First-principles data

* Ga2AlAs3 [P3m1], +3.6% biaxial strain in the (0001) plane: HSE06 calculated band gap 0.85 eV
* Pd9Al2Sn [P-3m1]: HISS volume 15.0 Å³/atom
* SnSi4C [Imm2], at 8 GPa: r²SCAN calculated band gap 0.00 eV
* VRh₂Cu [#40], lattice fixed to that of VRh₂Pt: r2SCAN+D3(BJ)-ATM+SOC density of states within about 0.2 eV of the Fermi level 0.570 states/eV per atom
* CsRb₂At₃ [#164], -0.5% equibiaxial strain in (0001): r²SCAN lowest optical phonon at the zone centre (negative if imaginary) 29.96 cm⁻¹, mean electronic relative permittivity 2.898, long-wavelength refractive index (mean over directions) 1.702, birefringence (extraordinary less ordinary index) 0.004
* Na₂InGaS₄ [#82]: evGW@r2SCAN calculated smallest direct gap 4.424 eV
* MoPt2S6 [C2/m]: r²SCAN net magnetic moment 0.22 μB/atom
* scheelite scandium vanadate: optB88-vdW calculated band gap 2.50 eV; vs lab value: ScVO4 (I41/amd): optical gap = 3.49 eV (77 K, lowest band of the luminescence excitation spectrum)
* MgCdGe2As4 [I-4], +1% uniaxial strain along [100]: mTASK calculated band gap 1.33 eV
* B₅P₃Sb₂ [#160], (0001) in-plane biaxial strain of +3%, no out-of-plane cell relaxation: PBEsol energy relative to the unstrained cell 25.77 meV/atom, mean in-plane stress, positive in tension 9.203 GPa
* ZrAl₂Si [#63]: PBEsol density of states within about 0.2 eV of the Fermi level 0.285 states/eV per atom, shear modulus (Hill average) 74.31 GPa, Young's modulus (Hill average) 184.4 GPa, Poisson's ratio (Hill average) 0.241, longitudinal speed of sound in a polycrystal 7.066 km/s, transverse speed of sound in a polycrystal 4.129 km/s
* ScInS2 [P63/mmc], -4.5% biaxial strain in the (0001) plane, other dimensions held: PET-OMAD-S (machine-learned potential) lowest optical phonon at the zone centre (negative if imaginary) 44.34 cm⁻¹
* Li3NbSe2Te2 [Cmm2]: r²SCAN formation energy -0.99 eV/atom
* La6InAgZn4 [I4/mmm], -2.4% uniaxial strain along [001]: HSE12 density of states within about 0.4 eV of the Fermi level 0.743 states/eV per atom
* V₃CN₂ [#71]: LDA (remark: doubtful: it includes the strain energy of another functional's geometry) formation energy -1.12 eV/atom
* germanium disulfide [#136]: PBEsol volume 19.5 Å³/atom; vs lab value: GeS2 (I-42d): volume = 22.88 Å³/atom (diffraction)
* AgAlO2 [I-42d]: PET-OMAD-S (machine-learned potential) bulk modulus 124 GPa
* PdNiCl₆ [#148]: r²SCAN (remark: not the ground state) mean electron effective mass 2.04 m_e
* Na₂ScBiS₄ [#10]: HSE06 mean electron effective mass 0.85 m_e
* RbMg₄Sb₃ [#123]: WC lowest optical phonon at the zone centre (negative if imaginary) 38.06 cm⁻¹
* SrCa₃Cu [#221]: HSE06 calculated band gap 0.00 eV
* Ga₂B₅N₆P [#160]: PBEsol formation energy -0.54 eV/atom
* TaV₂ Laves phase [#227]: RPA@r2SCAN formation energy -0.10 eV/atom
* NaLi₃O₂ [#224]: PBEsol+D3(BJ) shear modulus (Hill average) 26.85 GPa, Young's modulus (Hill average) 72.20 GPa, highest zone-centre vibration of the computed cell 619.7 cm⁻¹, Poisson's ratio (Hill average) 0.344
* ReMo2S3Se2Te [Cm]: optB88-vdW density of states within about 0.4 eV of the Fermi level 0.567 states/eV per atom
* sodium indate [#166]: PBEsol calculated band gap 1.99 eV; vs lab value: band gap = 3.9 eV (rhombohedral delafossite, powder, diffuse reflectance spectroscopy)
* HfTiIn [P4/nmm]: PBEsol formation energy 0.01 eV/atom
* Fe₂RuIn₃ [#123]: r²SCAN density of states within about 0.2 eV of the Fermi level 0.579 states/eV per atom, spin polarisation near the Fermi level -39.50 %, largest spin moment on one atom 2.694 μB
* Ga₂SbS₄ [#87]: PBEsol (remark: doubtful: a missing or small moment may come from starting with too little spin, or none) density of states within about 0.2 eV of the Fermi level 0.585 states/eV per atom
* La2AgIn3 [P3m1], at 6 GPa: HSE06 density of states within about 0.2 eV of the Fermi level 0.134 states/eV per atom
* SrLa₂Cu [#99], lattice fixed to that of SrLa₂Ag: PBEsol resistivity from phonons at 300 K (in the basal plane) 84.09 μΩ cm, resistivity from phonons at 300 K (along c) 108.5 μΩ cm, electron-phonon coupling constant λ 0.911, electrons' mean free path at 300 K 2.539 nm
* Mg4ZnO5 [I4/mmm], +1.2% biaxial strain in the (001) plane: PBEsol energy relative to the unstrained cell 2.362 meV/atom, mean in-plane stress, positive in tension 3.508 GPa